Simulation summary

At the r2SCAN level, orthorhombic PdMn2 (Cmcm) shows a mean atomic volume of 14.8 Å^3/atom.

At the r2SCAN level, orthorhombic Mo2ScN3 (Fdd2) shows a magnetization M of 0.00 Bohr magnetons per atom.

According to r2SCAN, trigonal Mo2WN3 (P-31m) has a mean atomic volume of 11.0 Å^3/atom.

At the r2SCAN level, orthorhombic PdAcO3 (Pnma) (remark: the crystal is unstable) shows an exothermicity of the O2 uptake reaction of 1.19 eV per molecule.

According to r2SCAN, the orthorhombic Mn2MoC2(011) surface (Cmcm) has a workfunction of 4.15 eV.

According to r2SCAN, LaCu2O4 (C2/c) has a bulk elastic modulus of 158 GPa.

According to r2SCAN+U, rhombohedral lead nickelate (R3c) has a modulus of rigidity of 69 GPa and a Young's modulus of 180 GPa.

At the r2SCAN+U+rVV10 level, orthorhombic Ta2CoO7 (Pnma) shows a magnetization M of 0.00 Bohr magnetons per atom.

At the r2SCAN level, cubic ZnV3 (Pm-3n) shows a mean atomic volume of 13.8 Å^3/atom.

According to r2SCAN+rVV10, Mo2Sb3P2 (P1) has a ρ of 6.80 g/cc, an energy above the convex hull of competing phases of 45 meV atom⁻¹, a cohesive energy of 4.30 eV per atom and a Fermi-level density of states of 0.32 per eV per atom.

At the r2SCAN level, HfZr3Pd (I4mm) shows a bulk elastic modulus of 107 GPa.

According to r2SCAN, tetragonal AlFe2B2 (P4/mbm) has a highest magnetic moment on any atom of 1.56 μB, a saturation magnetisation μ_0M_s of 0.79 T, an absolute DOS spin polarization at E_F of 85 % and a lowest energy among non-FM spin configurations, referenced to FM of 20 meV per magnetic atom. Experiment gives AlFe2B2 (Cmmm) a net moment of 0.48 μB/atom (at 2 K, by magnetometry, on a single crystal). Experiment gives AlFe2B2 (Cmmm) an ordered moment of 1.19 μB (powder, for Fe, 2 K, saturation magnetization per Fe atom).

At the r2SCAN level, triclinic ordered In0.5Al1.5O3 (P-1) shows a ρ of 4.59 g/cc, an energy above the convex hull of competing phases of 70 meV atom⁻¹ and a cohesive energy of 5.90 eV per atom.

At the r2SCAN+rVV10 level, the (111) surface of BaSr3Ag4Bi4 (C2/m) shows a surface formation energy of 0.70 J/m^2.

According to r2SCAN, orthorhombic MoMg3N4 (Fmm2) has a mean atomic volume of 10.5 Å^3/atom.

At the r2SCAN+rVV10 level, ZnVTe2 (C2) shows a magnetization M of 0.75 Bohr magnetons per atom.

According to r2SCAN+rVV10, AgBi3 (P-3m1) has a ΔH_f of 0.02 eV per atom.

According to r2SCAN+U, orthorhombic YMnO5B (Pmmn) has a ΔH_f of -2.62 eV per atom.

According to r2SCAN, tetragonal beryllium monoxide (P42/mnm) has a ΔH_f of -2.96 eV per atom. In the lab, BeO (α, P63mc) shows a formation enthalpy of -145.4 kcal/mol (298 K).

According to r2SCAN+rVV10, monoclinic Fe5S8 (P2) has a highest magnetic moment on any atom of 3.38 μB, a saturation magnetisation μ_0M_s of 0.21 T and an absolute DOS spin polarization at E_F of 17 %.

At the r2SCAN level, hexagonal Pt3Pr7 (P63mc) (remark: 4f levels left out) shows a calculated energy gap of 0.00 eV.

According to PBEsol, NaCa3Ni2Co2N4 (Cmm2) has a modulus of rigidity of 56 GPa and a Young's modulus of 142 GPa.

At the HSE06 level, trigonal Ta4Fe6O19 (P-31m) shows a calculated minimum direct band gap of 3.66 eV.

At the DFT (HSE06) level, Na2CuO2 (Immm) (start: HSE06) shows a HSE06 starting-point band gap for G0W0 of 2.45 eV.

According to r2SCAN+rVV10, orthorhombic diindium trisulfide (Immm) has a calculated minimum direct band gap of 1.38 eV. In experiments on In2S3 (β, I41/amd), the smallest direct gap is 2.0 eV (300 K, optical).

At the r2SCAN level, cubic Sr2LiBrO6 (Fm-3m) shows a ΔH_f of -1.61 eV per atom.

According to r2SCAN, cubic Ir49Re3Hf12 (Fm-3m) has a ρ of 20.87 g/cc, an energy above the convex hull of competing phases of -3 meV atom⁻¹, a cohesive energy of 7.68 eV per atom and a Fermi-level density of states of 0.45 per eV per atom.

At the PBEsol+DMFT at 600 K with a fixed double counting level, Sr2TiVN4 (P4mm) (double counting: fixed, bands: pbesol, kelvin: 600) shows a magnetic-ion contribution to the states at the poorer edge of the DMFT gap (0 if there is no gap or a wide band sets it) of 0.00 %.

At the r2SCAN level, the (100) surface of BaCO3 (Pmmn) shows a surface formation energy of 0.35 J/m^2.

At the r2SCAN+U level, rhombohedral Sc3FeCu2O7 (R3m) shows a modulus of rigidity of 50 GPa and a Young's modulus of 137 GPa.

At the r2SCAN level, trigonal LaSr2O3 (P-3m1) shows a mean atomic volume of 19.6 Å^3/atom.

According to r2SCAN+rVV10, orthorhombic Nb2GaAgS5 (Pca21) has a ΔH_f of -0.99 eV per atom.